Within MACE-MPA-0+D3(BJ) (machine-learned potential), Ag₂Cs₄AsSb (Amm2, orthorhombic) is found to have a volume of 38 Å^3/atom.
Within DFT-r2SCAN, BiCu₂TlCl₆ (R3̄, rhombohedral) is found to have a volume of 30 Å^3/atom.
Within TPSSh, Rb2CdGeTe4 (I-42m) is found to have a volume of 36 Å^3/atom.
Au₄B (R3̄m, rhombohedral) was studied in SevenNet-0 (machine-learned potential), where its volume equals 17 Å^3/atom.
GeSi₁₃ (Cm, monoclinic) (uniaxially strained by +0.8% along [010]) was studied in DFT-PBEsol, where its volume equals 20 Å^3/atom.
Sn₂CoNiSr (P4/nmm, tetragonal) (under biaxial strain of +0.5% in the (001) plane) was studied in DFT-PBEsol, where its volume equals 20 Å^3/atom.
Tl₃AsSeS₂ (Cm, monoclinic) was studied in optB88-vdW, where its volume equals 29 Å^3/atom.
Within PET-OMat-S (machine-learned potential), gallium(II) selenide (Fm3̄m, cubic) is found to have a volume of 21 Å^3/atom. As measured, GaSe (P63/mmc) has a volume of 24.24 Å³/atom (diffraction).
Within DFT-HSE06, GeSi7C2 (Imm2) is found to have a volume of 16 Å^3/atom.
ZrCdN₂ (I4₁/amd, tetragonal) was studied in mBEEF, where its volume equals 13 Å^3/atom.
Within DFT-PBEsol, Ge2SiN4 (I-42d) (+2% uniaxial strain along [001]) is found to have a volume of 11 Å^3/atom.
Within PET-OMat-S (machine-learned potential), Ba2Co3Sb2O2 (I4/mmm) (remark: doubtful: it relaxed to a cell whose proportions differ from the given one's by over 8%) is found to have a volume of 20 Å^3/atom.
CuInO (Cmme, orthorhombic) (at 2.5 gigapascals) was studied in DFT-r2SCAN, where its volume equals 16 Å^3/atom.
Within r²SCAN+rVV10, C₈H₇BrO₂Ru (P1̄, triclinic) is found to have a volume of 12 Å^3/atom. Measurements on it find a volume of 12.71 Å³/atom (298 K, diffraction).
Within r²SCAN+D3(BJ), ScAl2B5N8 (P3m1) is found to have a volume of 11 Å^3/atom.
MgTi2O4 (Fd-3m) (-1.2% biaxial strain in the (111) plane) was studied in SOGGA, where its volume equals 11 Å^3/atom.